{"formula": "PbZrO3", "sg": "P21/m", "case": "at 12 GPa", "xc": "PET-OMat-S (machine-learned potential)", "volume [Å³ per atom]": 13.0, "experiment": "PbZrO3 (Pbam) at ambient pressure: volume 14.25 Å³/atom (300 K, diffraction)"}